Calculated properties

* MgZn₃O₄ [P-4m2], uniaxial strain ε = +1.5% along [110]: PBE0+D3(BJ) theoretical minimum direct band gap 3.624 eV; vs observed: MgZn3O4 (alloy, P63mc): band gap 3.83 eV (film, optical absorption)
* BaSr₂MgGe₂O₈ [P-3m1]: r²SCAN theoretical band gap Eg 4.72 eV
* GeSSe, two-dimensional structure, biaxial in-plane strain ε = -0.8%: r²SCAN strain energy 1.826 meV atom⁻¹, mean normal membrane stress (tension positive) -0.977 N/m
* GdCuSn [P6₃mc], uniaxial ε_[1-100] = +2%, ε⊥ = 0: PBE magnetic moment 2.35 μB per atom
* HfNb5C3N3 [Cm]: r²SCAN average nearest-neighbor distance at the 6-coordinate Nb site 2.239 Å
* Sr₂HgGa₂O₆ [R-3m]: HSE06@PBE theoretical band gap Eg 2.09 eV
* CaNbAsO₆ [P312]: MACE-MPA-0 (machine-learned potential) formation enthalpy -2.38 eV atom⁻¹
* ZrCl₄ (zirconium chloride) [P2/c]: PET-OMAD-S+D3(BJ) (machine-learned potential) atomic volume 25.6 Å³ per atom; vs observed: volume 27.82 Å³/atom (diffraction)
* c-boron monoarsenide: PBEsol formation enthalpy -0.04 eV atom⁻¹
* B2 AlNi [Pm-3m], +4.5% biaxial strain in the (111) plane, other dimensions held: PBE (remark: without LO-TO splitting) highest phonon wavenumber at q = 0 (without LO–TO splitting) 279 cm^-1
* AgMnAsS₃ [Cc]: MACE-MPA-0 (machine-learned potential) (remark: not the ground state) shear modulus (VRH average) 11.36 GPa, polycrystalline Young's modulus (Hill) 30.81 GPa, ν (Hill average) 0.356, polycrystalline longitudinal sound velocity 3.500 km/s, isotropic aggregate VS 1.656 km/s, Debye temperature from elastic wave velocities 197.1 K
* TiWAl2 [P4/mmm]: PET-OMat-S (machine-learned potential) (remark: without LO-TO splitting) highest phonon wavenumber at q = 0 (without LO–TO splitting) 301 cm^-1